According to r2SCAN+rVV10, Sr(SCN)2 in No. 15 has a volume of 19 Å³ per atom. In experiments on Sr(SCN)2 (C2/c), the volume is 19.12 Å³/atom (diffraction).
At the DFT (r2SCAN) level, HfCoGe in No. 62 shows a volume of 15 Å³ per atom.
According to DFT (r2SCAN), Sr3LaAu4 in No. 229 has a volume of 27 Å³ per atom.
At the DFT (r2SCAN) level, BaSi2B2O8 in Pnma shows a volume of 12 Å³ per atom. Experimentally, BaSi2B2O8 (Pnma) has a volume of 11.57 Å³/atom (diffraction).
At the hybrid DFT (HSE06) level, Y2MnS4 in No. 36 shows a volume of 22 Å³ per atom.
According to DFT (r2SCAN), NaMn7O12 in No. 204 has a volume of 10 Å³ per atom.
At the DFT (r2SCAN) level, NbNi12Sb3 in No. 25 shows a volume of 12 Å³ per atom.
According to DFT (r2SCAN), NaNbO3 in R3c has a volume of 12 Å³ per atom. Experimentally, it has a volume of 11.93 Å³/atom (84 K, diffraction).
According to DFT (r2SCAN), rocksalt MgO has a volume of 9 Å³ per atom. As measured, it has a volume of 9.35 Å³/atom (300 K, diffraction).
According to DFT (r2SCAN), KNi2S2 in No. 139 (nonmagnetic calculation) has a volume of 18 Å³ per atom. In the lab, KNi2S2 (I4/mmm) shows a volume of 18.44 Å³/atom (diffraction).
At the DFT (r2SCAN) level, MnZnGa in No. 194 shows a volume of 15 Å³ per atom.
According to r2SCAN+rVV10, ordered In0.75Ga0.25Bi in No. 215 has a volume of 32 Å³ per atom.
According to DFT (r2SCAN), chalcopyrite CdSnAs2 has a volume of 28 Å³ per atom.
At the r2SCAN+U level, CrF3 in No. 167 shows a volume of 12 Å³ per atom.
According to DFT (r2SCAN), Ti5VFe4 in No. 123 has a volume of 13 Å³ per atom.
According to DFT (r2SCAN), Bi6SbO12 in R-3 has a volume of 15 Å³ per atom.
At the optB86b-vdW level, Bi2GeTe4 in No. 166 shows a volume of 32 Å³ per atom. When it is measured, the volume is 29.61 Å³/atom (diffraction).
At the r2SCAN+rVV10 level, CS2O3F2 in No. 152 shows a volume of 13 Å³ per atom.
According to DFT (r2SCAN), Y3Cu9Al2 in No. 71 has a volume of 16 Å³ per atom.
According to DFT (r2SCAN), Hf3Co4Si4 in No. 71 has a volume of 14 Å³ per atom.
At the DFT (r2SCAN) level, D019 LaAl3 shows a volume of 22 Å³ per atom.
According to DFT (r2SCAN), Zn3(BO3)2 in No. 15 has a volume of 11 Å³ per atom. As measured, it has a volume of 11.16 Å³/atom (diffraction).
At the hybrid DFT (HSE06) level, Cs2Ni2RhSe4 in No. 12 shows a volume of 29 Å³ per atom.
At the hybrid DFT (HSE06) level, BaLa2Y2O7 in No. 36 shows a volume of 16 Å³ per atom.
At the r2SCAN+rVV10 level, GeAs2S6 in R3 shows a volume of 23 Å³ per atom.
According to r2SCAN+rVV10, MgAl2Se2S2 in No. 166 has a volume of 22 Å³ per atom.
At the DFT (r2SCAN) level, Mo2MnB2 in No. 127 shows a volume of 11 Å³ per atom.
According to DFT (r2SCAN), beta-HgS in F-43m has a volume of 26 Å³ per atom. As measured, it has a volume of 25.05 Å³/atom (diffraction).
At the hybrid DFT (HSE06) level, ZrPtGe in No. 62 (nonmagnetic calculation) shows a volume of 17 Å³ per atom. When ZrPtGe (Pnma) is measured, the volume is 16.91 Å³/atom (295 K, diffraction).
At the r2SCAN+U level, NaMnIO6 in No. 149 shows a volume of 12 Å³ per atom.
According to DFT (r2SCAN), Mg2AlCr3S8 in R-3m has a volume of 19 Å³ per atom.
According to DFT (r2SCAN), BaB6 in Pm-3m has a volume of 11 Å³ per atom. As measured, it has a volume of 11.11 Å³/atom (diffraction).